Simulation summary

[PBE+D3(BJ)] 2H β-gallium monoselenide, (0001) plane strained biaxially by -0.75%: volume per atom = 24.4 Å^3/atom; vs experimental value: unstrained GaSe (P63/mmc): volume 24.24 Å³/atom (diffraction)
[PET-OMAD-S (machine-learned potential)] hexagonal Ba₂CuTe₃ in P6̄, no. 174: volume per atom = 47.5 Å^3/atom